orthorhombic ordered Ga0.5Al0.5N [Pmc21], (001) biaxial strain, ε = -2%
functional: DFT (r2SCAN)
a-axis length: 3.084 Å
b: 5.333 Å
c: 5.145 Å
ρ: 4.894 g/cm³
mean NN distance: 1.879 Å
smallest first-neighbour distance of nitrogen: 1.863 Å

tetragonal ordered TiNbSe0.25S0.75 [I4mm]
functional: r²SCAN+SOC
remark: doubtful: it includes the strain energy of another functional's geometry
mixing energy relative to TiNbSe and TiNbS in the P4/nmm structure: 2.439 meV/atom

monoclinic I7InPbSn [Cm]
functional: DFT (PBEsol)
remark: without LO-TO splitting
maximum zone-center phonon frequency (no LO-TO splitting): 174 cm⁻¹

monoclinic AsIn5N2PSb [Cm]
functional: optB86b-vdW
density of states within about 0.2 eV of the Fermi energy: 0.144 states/eV per atom

CsCl-type LaAg [Pm-3m]
functional: SCAN
calculated bandgap: 0.0 eV
measured: band gap 0 eV (a metal, no gap)

tetragonal AuSnSr [P4/nmm], constrained to the SrRhSn lattice
functional: DFT (r2SCAN)
calculated bandgap: 0.0 eV

Hf3ScTi4As4 [I4mm], on the lattice of Hf3ScTi4P4
functional: DFT (r2SCAN)
lowest zone-center optical phonon frequency (negative if imaginary): 109.3 cm⁻¹

cristobalite-type BPO4 [I-4]
functional: hybrid DFT (HSE06)
calculated smallest direct gap: 9.698 eV

cubic CoGd3Sn [Pm-3m]
functional: DFT (PBEsol)
ρ: 8.357 g/cm³
mean NN distance: 2.736 Å
a-axis length: 5.053 Å
average distance from the Gd site to its 2 nearest neighbors: 2.527 Å

orthorhombic CN2Nb3 [Amm2]
functional: PET-OMat-S (machine-learned potential)
remark: without LO-TO splitting
maximum zone-center phonon frequency (no LO-TO splitting): 702 cm⁻¹

monoclinic ordered BeSiAs1.5P0.5 [C2]
functional: DFT (PBEsol)
calculated bandgap: 0.8 eV

monoclinic ordered Al1.5In0.5S2Se [Cm]
functional: DFT (PBEsol)
ε∞ (isotropic average): 5.117
directionally averaged long-wavelength refractive index: 2.262

tetragonal AgAlCd2Te4 [I-42m]
functional: PET-OMAD-S (machine-learned potential)
bulk modulus: 44 GPa

RuGe [Pm-3m]
functional: DFT (PBEsol)
cell volume per atom: 14 Å^3/atom

Ca2PdZn3 [R-3m]
functional: HSEsol+SOC
density of states within about 0.2 eV of the Fermi energy: 0.480 states/eV per atom

rhombohedral AlNaO6Pb2 [R3], constrained to the NaFePb2O6 lattice
functional: r²SCAN+rVV10
calculated smallest direct gap: 0.741 eV

ilmenite-type CuO3V [R-3]
functional: hybrid DFT (HSE06)
a-axis length: 4.934 Å
c: 14.52 Å
ρ: 5.288 g/cm³
mean NN distance: 1.798 Å
mean bond length at the Cu site for 6-fold coordination: 2.209 Å

Ruddlesden–Popper O7Sr3Ti2 [I4/mmm]
functional: DFT (PBEsol)
calculated smallest direct gap: 2.156 eV

orthorhombic ordered Li0.5Na0.5NbS3 [Pmm2]
functional: PBEsol+DMFT
maximum dynamically screened moment of a d shell in the paramagnetic state: 0.014 μ_B
largest unscreened (instantaneous) d-shell local moment: 1.645 μ_B

orthorhombic Cl2CuNNa4 [Immm]
functional: PET-OMat-S (machine-learned potential)
bulk modulus: 30 GPa

rhombohedral Ta2W5 [R-3m]
functional: PET-OMAD-S (machine-learned potential)
remark: without LO-TO splitting
maximum zone-center phonon frequency (no LO-TO splitting): 196 cm⁻¹

rock-salt magnesium selenide [Fm-3m], strained +5.4% in shear between [110] and [001]
functional: evGW@r²SCAN
calculated bandgap: 3.1 eV
measured: unstrained MgSe (zinc blende, F-43m): band gap 4.05 eV (300 K)

monoclinic AsRuTe [P21/c]
functional: WC
calculated smallest direct gap: 1.192 eV

hexagonal ordered ZrAuGa0.5Al0.5 [P-6m2]
functional: SG4
density of states within about 0.2 eV of the Fermi energy: 0.762 states/eV per atom